{"compound": "scandium iron zinc germanide (Sc2FeZn4Ge2)", "space_group": "#139", "method": "hybrid DFT (HSE06)", "magnetization M [μB per atom]": 0.27}
{"compound": "USeAs", "space_group": "P4/nmm", "experiment": "saturation moment per atom 0.43 μB (4.2 K, spontaneous moment from easy-axis magnetisation)", "method": "DFT (r2SCAN)", "magnetization M [μB per atom]": 0.88}
{"compound": "Sr2LaRuO6", "space_group": "P-1", "method": "HLE17", "remark": "doubtful: the run may have ended in a false, metastable or unconverged electronic or spin state", "magnetization M [μB per atom]": 0.14}
{"compound": "Co1 Mn2 O4 S2", "space_group": "#8", "system": "-1.6% uniaxial strain along [010]", "method": "DFT (LDA)", "magnetization M [μB per atom]": 0.58}
{"compound": "intermetallic Co4PtNi4", "space_group": "#139", "system": "+2.4% uniaxial strain along [100], other dimensions held", "method": "DFT (r2SCAN)", "magnetization M [μB per atom]": 1.19}
{"compound": "zirconium tantalum titanium oxide (ZrTa2TiO8)", "space_group": "#10", "system": "at 7.5 GPa", "method": "DFT (r2SCAN)", "magnetization M [μB per atom]": 0.16}
{"compound": "Cu3P2O8", "space_group": "P-1", "method": "SCAN+rVV10", "remark": "not the ground state", "magnetization M [μB per atom]": 0.23}
{"compound": "RuPt2AgCu4", "space_group": "R-3m", "method": "BEEF-vdW", "magnetization M [μB per atom]": 0.26}